CaMg15Sn16O48 in R3 by r2SCANh -> computed E_gap 4.47 eV
hR24-WB3 in R-3m by r2SCAN+rVV10 -> crystallographic density Dx 9.86 g cm⁻³, formation energy ΔEcp relative to the most competing phases -15 meV per atom, cohesive energy per atom 7.13 eV per atom, D(EF) 0.09 per eV per atom
polar orthorhombic ZrO2 by SCAN -> V/N 11.4 Å^3/atom [measured: volume 11.28 Å³/atom (diffraction)]
orthorhombic GaRuO4 in No. 65 by r²SCAN -> maximum local magnetic moment 1.51 Bohr magnetons, net magnetization 0.00 T, abs((N_↑ − N_↓)/(N_↑ + N_↓)) at EF 0.00 %, E(lowest non-FM order) − E(FM) -31 meV per magnetic atom
cubic GdMn3V4O12 in No. 204 by HSE06 -> maximum local magnetic moment 6.98 Bohr magnetons, net magnetization 1.54 T
tetragonal Al32Ge16Te15Se in No. 81 by HSEsol -> computed E_gap 1.54 eV
orthorhombic Ca2AlGe2 in No. 71 by r²SCAN -> crystallographic density Dx 3.67 g cm⁻³, cohesive energy per atom 3.66 eV per atom, D(EF) 0.405 per eV per atom
cubic TiZn in No. 227 by r²SCAN -> E_form of the lowest-energy stoichiometric antisite pair 1.00 eV
triclinic SrCa3La2Sb2O12 in No. 1 by HSE06 -> computed smallest direct gap 6.01 eV, computed fundamental gap including spin–orbit effects 5.77 eV
Be2C in Fm-3m, (111) surface by r2SCAN+rVV10 -> ionization potential 3.54 eV
coesite (SiO2) in C2/c by r²SCAN -> heat of formation -3.01 eV per atom [measured: formation enthalpy -216.4 kcal/mol (coesite)]
triclinic Y16CrMo15O48 in No. 2 by r2SCAN+U -> modulus of rigidity (G) 73 GPa, Young modulus 193 GPa